Calculated properties

strained cells' stresses (r2SCAN+rVV10) gives GaS2 (space group P-1) a longitudinal (P-wave) modulus fed into AMSET of 47 GPa.

r2SCAN+rVV10 predicts that CaCe(PO4)2 (space group I-4m2) has a heat of formation of -3.1 eV/atom.

a photodiode's simulation (drift-diffusion, with HSE06's gap and AMSET on r2SCAN's bands) predicts that grossite CaAl4O7 has a photodiode 3 dB bandwidth of 2.10 GHz, an efficiency-bandwidth product of 1.99 GHz, a photodiode saturation current density of 323.8 A/cm² and a quantum efficiency at a wavelength of 193 nm of 95 %.

r2SCAN predicts that LaZnAl3 (space group I4mm) has a V/N of 20 Å³ per atom.

Boltzmann equation in r2SCAN+U, with Sb's mass set to 53 predicts that MnVSbO6 (space group Pbcn) (temperature: 300, mass of: Sb, mass: 53.0) (remark: without scattering by spins) has a b-axis lattice thermal conductivity κl at T = 300 K from Boltzmann transport theory in r2SCAN+U, with one element assigned a different mass of 4.51 W/m·K and a κL along c at 300 K (r2SCAN+U BTE, modified mass for one element) of 10.34 W/m·K.

DD-r2SCANH with spin-orbit coupling predicts that Sr6GaN5 (space group P63/mcm) has a calculated band gap Eg of 1.6 eV.

r2SCAN with independent particles and HSE06's gap, at long wavelengths predicts that Y3Ge6N11 (space group P4bm) has an independent-particle birefringence Δn in the long-wavelength limit of 0.013 and an index of refraction n(λ → ∞) at the independent-particle level of 2.23.

r2SCAN+rVV10 gives SrTa4O11 (space group P6322) a bulk modulus B of 189 GPa.

r2SCAN gives A15 Mo3Ge a rigidity modulus of 127 GPa and an elastic modulus of 327 GPa.

r2SCAN+U predicts that Cu5MgO8 (space group I-4m2) has a rigidity modulus of 65 GPa and an elastic modulus of 174 GPa.

r2SCAN predicts that Y2PS (space group R-3m) has a V/N of 22 Å³ per atom.

r2SCAN+U gives Sr2Cu(OH)6 (space group P21/c) a rigidity modulus of 34 GPa and an elastic modulus of 86 GPa.

r2SCAN gives LaCO (space group C2/m) a calculated density of 5.34 g/cc, a formation energy with respect to competing phases of 34 meV per atom and a cohesive energy per atom of 6.92 eV/atom.

r2SCAN with the gap of HSE06, with independent particles gives NbCoSn (space group F-43m) a film extinction coefficient at 248 nm of 2.58 and a thin-film refractive index (n) at λ = 248 nm of 2.10.

HSE06 gives InSbSe3 (space group P21/m) a calculated Eg (direct) of 1.46 eV. In experiments on InSbSe3 (Pnma), the band gap is 0.92 eV (optical measurement).

Kwant, on bands from HSE06 with spin-orbit coupling gives ilmenite NaSbO3 (space group R-3) (remark: or more, for an indirect gap, without phonons) a zero-bias tunnelling resistance-area product R0A of 5 log₁₀ of Ω cm².